## NdRh3Si2 (Imma)
r²SCAN results
remark: 4f levels left out
calculated bandgap: 0.0 eV

## MgCd2Se3 (Imm2)
DD-r2SCANH with spin-orbit coupling results
calculated bandgap: 2.5 eV

## SrSc2S4 (Pnma)
evGW0 results
calculated bandgap: 3.2 eV

## Bi2Sn4Se7 (C2/m)
HSE results
calculated bandgap: 0.0 eV

## RbSbSe2 (P-1)
an optimally tuned hybrid with spin-orbit coupling results
calculated bandgap: 2.6 eV

## Y2Ni3IrGe4 (P4mm)
r²SCAN results
calculated bandgap: 0.0 eV

## TlSrCl3 (Cmcm)
HSE results
calculated bandgap: 4.9 eV

## Na2PdF5 (C2/c)
HSE results
calculated bandgap: 3.3 eV

## YVO4 (I41/amd)
HSE results
calculated bandgap: 4.6 eV
measured: band gap = 3.8 eV

## Na4P2Se6 (Cmce)
HSE results
calculated bandgap: 2.9 eV

## Ca17MgGa18Se18S27 (P3m1)
HSE results
calculated bandgap: 1.9 eV

## AgGa2AsSe2 (I-4m2)
r2SCAN+rVV10 results
calculated bandgap: 0.4 eV

## LaSbOSe2 (P4/nmm)
HSE results
calculated bandgap: 0.2 eV
measured: band gap = 1.0 eV (powder, diffuse reflectance)

## Ge(TeO3)2 (P21/c)
HSE results
calculated bandgap: 5.4 eV

## BaZnAs2O7 (P21/c)
HSE results
calculated bandgap: 5.1 eV

## Cu2Au6Ga (P42/mnm)
r²SCAN results
calculated bandgap: 0.0 eV

## Sc11GaAl12N24 (Pm)
HSE results
calculated bandgap: 4.4 eV

## Hg2SiTe4 (I-4)
G0W0 with spin-orbit coupling results
calculated bandgap: 1.1 eV

## Ba3ZnGe2 (P21/c)
r2SCAN+rVV10 results
calculated bandgap: 0.5 eV

## Ba2SnTe3 (P-3m1)
HSE results
calculated bandgap: 1.9 eV

## CaZn2F6 (Pbcn)
HSE results
calculated bandgap: 7.0 eV

## Sr2CdBi2 (Cmc21)
HSE results
remark: without spin-orbit coupling
calculated bandgap: 0.5 eV

## Mg8AgBe7Si16P32 (I-4)
HSE results
calculated bandgap: 0.3 eV

## Pb3O2Br2 (Pnma)
DD-RSH-CAM with spin-orbit coupling results
calculated bandgap: 3.8 eV